Calculated properties

Ag<sub>3</sub>SbSe<sub>2</sub>S<sub>2</sub> (space group C2)
functional: r2SCAN+rVV10
crystallographic density D<sub>x</sub>: 5.70 g/cc
decomposition energy ΔE<sub>d</sub> (compound minus competing phases): 42 meV atom⁻¹
E<sub>coh</sub>: 3.12 eV atom⁻¹

Ti<sub>8</sub>Sc<sub>11</sub>Sb<sub>8</sub>Te<sub>3</sub> (space group I4/mmm)
functional: PBEsol
crystallographic density D<sub>x</sub>: 5.85 g/cc
decomposition energy ΔE<sub>d</sub> (compound minus competing phases): 13 meV atom⁻¹
DOS at the Fermi level: 0.89 per eV per atom

diniobium pentoxide (space group Pba2)
functional: r2SCAN
V/N: 12.4 Å³ per atom
lab value: Nb2O5 (C2/c): volume = 11.91 Å³/atom (diffraction)

(1 0 2) AgCuPd<sub>2</sub> surface (space group P4/mmm)
functional: r2SCAN+rVV10
electron work function: 4.86 eV

ordered Mg<sub>0.25</sub>Zn<sub>0.75</sub>O (space group Pmc2<sub>1</sub>)
functional: r2SCANh
ΔH<sub>f</sub>: -1.97 eV atom⁻¹

AlCsGeO<sub>4</sub> (space group Pmma)
functional: r2SCAN
V/N: 16.8 Å³ per atom

RuSrLiNaSi (space group P4/nmm)
functional: r2SCAN
calculated VBM–CBM gap: 0.00 eV

La2RhO4 (space group Cmce)
functional: r2SCAN
remark: the magnetic order is undecided
largest atomic magnetic moment: 0.64 μ_B
magnetization: 0.11 T
energy of the lowest non-ferromagnetic order relative to the ferromagnetic state: 0.0 meV per magnetic atom

InGa5S6 (space group Cm)
functional: r2SCAN
crystallographic density D<sub>x</sub>: 3.88 g/cc
decomposition energy ΔE<sub>d</sub> (compound minus competing phases): 11 meV atom⁻¹
E<sub>coh</sub>: 3.60 eV atom⁻¹

V<sub>2</sub>ThO<sub>7</sub> (space group Pmmn)
functional: r2SCAN+U
ΔH<sub>f</sub>: -2.90 eV atom⁻¹

(1 1 3) Ba<sub>12</sub>H<sub>5</sub>F<sub>19</sub> surface (space group P-42m)
functional: r2SCAN
surface energy: 0.33 J m⁻²

ZnAl(PO4)F2 (space group Pna21)
functional: HSE06
calculated VBM–CBM gap: 6.99 eV